First-principles data

When monoclinic Ga<sub>2</sub>AlInP<sub>4</sub> (space group Pm, no. 6) is calculated with GGA-PBEsol, the formation energy is -0.37 eV/atom.
We ran GGA-PBEsol on tetragonal RuPd<sub>2</sub>NiGe<sub>2</sub> (space group P-4m2, no. 115) and found that its formation energy is -0.33 eV/atom.
We ran GGA-PBEsol on delafossite copper indium oxide (space group R-3m, no. 166) (remark: doubtful: it includes the strain energy of another functional's geometry) and found that its formation energy is -1.18 eV/atom.
We ran MACE-MPA-0 (machine-learned potential) on monoclinic Ba<sub>2</sub>ZnCdO<sub>2</sub>Se<sub>2</sub> (space group Pm, no. 6) and found that its formation energy is -1.64 eV/atom.
We ran GGA-PBE on ordered In0.5Ga0.5AlO3 (space group Cm, #8) and found that its formation energy is -2.31 eV/atom.
When SiGe5C6 (space group P31m) is calculated with revPBE (remark: doubtful: it includes the strain energy of another functional's geometry), the formation energy is 0.46 eV/atom.
We ran SevenNet-0+D3(BJ) (machine-learned potential) on monoclinic InAlO<sub>3</sub> (space group C2/m, no. 12) and found that its formation energy is -2.37 eV/atom.
When orthorhombic TiSnS<sub>4</sub> (space group Imma, no. 74) is calculated with DFT-LDA (remark: doubtful: it includes the strain energy of another functional's geometry), the formation energy is -0.90 eV/atom.
We ran DFT-LDA on orthorhombic CsRbPdBr<sub>5</sub>Cl (space group Imm2, no. 44) (remark: doubtful: it includes the strain energy of another functional's geometry) and found that its formation energy is -1.41 eV/atom.
When tetragonal HfWZr<sub>4</sub>Ti<sub>2</sub>N<sub>8</sub> (space group I4/mmm, no. 139) is calculated with GGA-PBEsol (remark: doubtful: it includes the strain energy of another functional's geometry), the formation energy is -1.69 eV/atom.
When chalcopyrite-type zinc germanium phosphide is calculated with PET-OMat-S (machine-learned potential), the formation energy is -0.23 eV/atom. As measured, ZnGeP2 (I-42d) has a formation enthalpy of -96.7 kJ/mol.
When monoclinic GeSi<sub>2</sub>N<sub>4</sub> (space group Pm, no. 6) is calculated with MACE-MPA-0 (machine-learned potential), the formation energy is -0.81 eV/atom.
When O3-LiMoO<sub>2</sub> is calculated with DFT-LDA (remark: doubtful: it includes the strain energy of another functional's geometry), the formation energy is -2.31 eV/atom.
We ran PET-OMAD-S (machine-learned potential) on orthorhombic cesium telluride (space group Pnma, no. 62) and found that its formation energy is -1.03 eV/atom. In the lab, Cs2Te (Pnma) shows a formation enthalpy of -363 kJ/mol (at 298.15 K, by solution calorimetry).
We ran GGA-PBE on Mg3Sn (space group Cmmm) and found that its formation energy is -0.09 eV/atom.
We ran PET-OMat-S (machine-learned potential) on trigonal TiMoC (space group P3m1, no. 156) and found that its formation energy is -0.52 eV/atom.
When an atomically thin sheet of rhombohedral ordered InTe<sub>0.5</sub>Se<sub>0.5</sub> (space group R3m, no. 160) (1 layer) is calculated with PBE+D3 (remark: doubtful: it includes the strain energy of another functional's geometry), the formation energy is -0.35 eV/atom.
When GeSb2STe3 (space group R3m) is calculated with DFT-LDA, the formation energy is -0.14 eV/atom.
When monoclinic calcium orthogermanate (space group P2<sub>1</sub>/c, no. 14) is calculated with GGA-PBE (remark: doubtful: it includes the strain energy of another functional's geometry), the formation energy is -2.54 eV/atom.
We ran PBE+D3(BJ) on a sheet of WS2 (space group P63/mmc) (1 layer) and found that its formation energy is -0.85 eV/atom.
We ran r²SCAN on monoclinic AlGaBP<sub>3</sub> (space group Pm, no. 6) (remark: doubtful: it includes the strain energy of another functional's geometry) and found that its formation energy is -0.37 eV/atom.
When orthorhombic BaCa<sub>2</sub>F<sub>6</sub> (space group Immm, no. 71) is calculated with GGA-PBE, the formation energy is -3.86 eV/atom.
We ran DFT-LDA on monoclinic ordered Zr<sub>0.5</sub>Ti<sub>0.5</sub>Se<sub>2</sub> (space group P2/m, no. 10) (remark: doubtful: it includes the strain energy of another functional's geometry) and found that its formation energy is -1.23 eV/atom.
When monoclinic TaWGe<sub>2</sub>Si<sub>2</sub> (space group C2/m, no. 12) is calculated with PET-OMAD-S (machine-learned potential), the formation energy is -0.28 eV/atom.